SrC2-II in C2/c, -3% uniaxial strain along [001] / GGA-PBE / static relative permittivity 9.4
tetragonal La2ScAlO6 in P4/mmm, at a pressure of 2.5 GPa / r²SCAN (remark: without LO-TO splitting) / highest optical phonon frequency at Γ 773 cm⁻¹
hexagonal diamond silicon, +3.6% (0001) biaxial strain, out-of-plane dimension fixed / r²SCAN (remark: without LO-TO splitting) / highest optical phonon frequency at Γ 491 cm⁻¹; vs experiment: unstrained Si (4-layer polytype, P63/mmc): highest zone-centre phonon = 516 cm⁻¹ (powder, Raman at room temperature)
triclinic TiGeSi2N4O2 in P1 / GGA-PBEsol (remark: doubtful) / reciprocal of the direction-averaged inverse hole effective mass 3.129 m0
trigonal AlBNP in P3m1, +2% biaxial strain parallel to (0001) / LDA / ΔE vs. the undeformed cell 11.97 meV/atom / ⟨σ∥⟩ (tension positive) 8.261 GPa
trigonal ordered CoNiSi0.5Ge0.5 in P3m1 / PET-OMat-S (machine-learned potential) / volume per atom 11.2 Å³/atom
SbVSe4, 2D form / GGA-PBE / E_f -0.40 eV per atom
monoclinic Ga6PAs2Sb3 in Pm / PET-MAD-S 1.6 (machine-learned potential) / E_f -0.32 eV per atom
monoclinic Pd2MnNiO4 in P2/m / SevenNet-0 (machine-learned potential) (remark: without LO-TO splitting) / highest optical phonon frequency at Γ 568 cm⁻¹
monoclinic HgCdSnSe2S2 in C2, keeping the HgZnSnSe2S2 lattice / HSE06@PBE / calculated energy gap 1.46 eV
orthorhombic ordered ZrSi0.5Ge0.5O4 in Pmmm, -1% biaxial strain parallel to (010) / PET-MAD-S 1.6+D3(BJ) (machine-learned potential) / volume per atom 10.6 Å³/atom
trigonal Al3PNSb in P3m1 / GGA-PBE / volume per atom 19.4 Å³/atom
cubic Mo2Al in Fm-3m / revPBE / density of electronic states g(E) within roughly 0.2 eV on either side of the Fermi level 1.289 states/eV per atom / average Fermi velocity 3.285 10⁵ m/s
monoclinic ordered In0.5Al1.5O3 in Pm / HSE06@PBE / calculated energy gap 3.48 eV
HfSn3O8 in C2/m / GGA-PBEsol / minimum first-shell distance around Hf 2.072 Å / first-shell Hf bond distance (max.) 2.077 Å
monoclinic Pb2BiSbS6 in C2/m / PET-OMat-S (machine-learned potential) / volume per atom 26.5 Å³/atom